Crystal	Symmetry	System	Theory	Remark	Result	experimental value
15R-zinc(II) sulfide	-	-	PBEsol	-	structural energy difference relative to the P63mc form 0.33 meV/atom	-
NiAs-type chromium monoantimonide	-	-	MACE-MPA-0 (machine-learned potential)	-	atomic volume 21 Å³/atom	volume 19.88 Å³/atom (diffraction)
MoTa5C3N3	Imm2	-	WC	-	density of states N(E) averaged over approximately E_F ± 0.4 eV 0.264 states/eV per atom	-
LaB6 (lanthanum hexaboride)	Pm-3m	-	PBEsol	-	bulk modulus B 181 GPa	bulk modulus 164 GPa (CaB6 type)
Pb3ZrHf2O9	Cmm2	-	PBE+rVV10L	-	conduction-band effective mass 0.33 m₀	-
BeCdSSe	Pmm2	-	r²SCAN	-	wavenumber of the lowest-lying optical phonon at the Brillouin zone centre (negative if imaginary) 85.52 cm-1; mean electronic dielectric constant ε_∞ 5.750; direction-averaged n(0) 2.398	-
ZrNbBa2O6	P4/mmm	-	MACE-MPA-0 (machine-learned potential)	-	c44 63.71 GPa	-
RbSn2AsBr2	P-6m2	+0.75% shear strain between [1-100] and [11-20]	PBEsol	-	strain energy E_s 0.038 meV/atom; shearing stress 0.060 GPa	-
Ga5P2As3	R3m	-	LDA	-	calculated E_g (direct) 0.674 eV	GaAs0.6P0.4 (alloy, F-43m): band gap 1.91 eV (300 K)
SnSi5C6	Cm	uniaxially strained by +1.5% along [001], zero transverse strain	GFN1-xTB (tight binding)	-	conduction-band effective mass 0.73 m₀	-
Pd2Ni2GeSi3	Pm	+1.5% biaxial strain in the (001) plane	PET-OMat-S (machine-learned potential)	-	strain energy E_s 3.518 meV/atom; mean in-plane stress σ_∥ (positive = tensile) 2.714 GPa	-
CuPO2	P4mm	-	PBE	-	atomic volume 11 Å³/atom	-
LiNaO2	P4/mmm	-	PBE	-	density of states N(E) averaged over approximately E_F ± 0.2 eV 2.151 states/eV per atom	-
InGaS2	P4/mmm	-	r2SCAN+D3(BJ)	-	atomic volume 20 Å³/atom	-
Sb2SeTe2	R3m	ε_biax = +0.8% in the (0001) plane	PBE+D3(BJ)	-	lattice constant a 4.227 Å; lattice parameter c 28.83 Å; crystal density 6.451 g/cm^3; mean NN distance 2.961 Å; smallest first-neighbour distance of tellurium 2.991 Å; distance from Te to its farthest first-shell neighbor 3.180 Å	-
TaSi3C4	P3m1	-	PBE	-	wavenumber of the lowest-lying optical phonon at the Brillouin zone centre (negative if imaginary) 86.67 cm-1	-
V4TaHf	R-3m	ε_biax = -4.5% in the (11-20) plane, all other strains zero	PBE	doubtful	density of states N(E) averaged over approximately E_F ± 0.4 eV 1.295 states/eV per atom	-
InScYN3	Cmmm	-	LAK	doubtful: it includes the strain energy of another functional's geometry	energy difference ΔE with respect to the I4mm ordered configuration 7.965 meV/atom	-
NaBa2Ni3O6	Fmmm	-	PBE+U	-	atomic volume 14 Å³/atom	volume 13.98 Å³/atom (diffraction)
Ni7Si4	P-6m2	+1% biaxial strain in the (0001) plane	PBE	-	density of states N(E) averaged over approximately E_F ± 0.4 eV 0.492 states/eV per atom	-
demicheleite-(Cl) (bismuth sulfide chloride)	-	ε_biax = +3% in the (001) plane	PBE0@PBE	-	calculated E_g (direct) 3.089 eV	unstrained BiSCl (SbSI type, Pnma): band gap 1.89 eV
Pb2ZrTiO6 (lead zirconate titanate 50/50)	I4mm	uniaxial strain ε = +0.8% along [001]	PET-MAD-S 1.6+D3(BJ) (machine-learned potential)	-	atomic volume 13 Å³/atom	-
Fe2Co	R32	-1.5% biaxial strain in the (0001) plane	PET-MAD-S 1.6 (machine-learned potential)	-	strain energy E_s 8.527 meV/atom; mean in-plane stress σ_∥ (positive = tensile) -9.511 GPa	-
Ga4AlNSb4	Cm	-	PBE	-	density of states N(E) averaged over approximately E_F ± 0.2 eV 0.095 states/eV per atom	-
Ti2ZrHf3N6	C2/m	-	optB88-vdW	-	formation energy from the elements -2.1 eV atom⁻¹	-
spinel Ti2LiO4	Fd-3m	ε_biax = +1.5% in the (001) plane, all other strains zero	GFN1-xTB (tight binding)	-	density of states N(E) averaged over approximately E_F ± 0.4 eV 0.520 states/eV per atom; strain energy E_s 3.458 meV/atom; mean in-plane stress σ_∥ (positive = tensile) 4.175 GPa	-
TiHI	P63/mmc	-	PBE	-	density of states N(E) averaged over approximately E_F ± 0.2 eV 0.987 states/eV per atom; near-E_F spin polarization 99.62 %; max. atomic spin moment m_s 1.307 Bohr magnetons	-
SnMg2GeO4	Cm	-	PBE0@PBE	-	calculated E_g (direct) 3.948 eV	-
VNb2TaO10	Pm	-	PBEsol0	-	calculated E_g (direct) 3.334 eV	-
Ge2SSe3	C2	uniaxial strain ε = -1.6% along [001]	PBE	-	distance from Ge to its farthest first-shell neighbor 2.400 Å; mean transverse normal strain 0.263 %	-
Al3As2Sb	Imm2	-	PBEsol	doubtful	static k value 12	-
NbTaN2	P4/mmm	-	PET-OMAD-S (machine-learned potential)	-	wavenumber of the lowest-lying optical phonon at the Brillouin zone centre (negative if imaginary) -272.6 cm-1	-